DFT results

| compound | symmetry | system | functional | mean atomic volume [A^3/atom] | experiment |
|---|---|---|---|---|---|
| chalcopyrite copper indium diselenide | No. 122 | - | LDA | 24.0 | volume = 24.24 Å³/atom (diffraction) |
| AlAs$_{3}$B$_{2}$ | No. 187 | - | r²SCAN+D4 | 18.2 | - |
| NbRh | No. 51 | uniaxial strain ε = +2% along [010] | CHGNet 0.3.0 (machine-learned potential) | 16.2 | unstrained NbRh (Pmma): volume = 15.25 Å³/atom (diffraction) |
| NbP | I41md | -1.5% biaxial strain in the (110) plane | PET-MAD-S 1.6 (machine-learned potential) | 15.6 | - |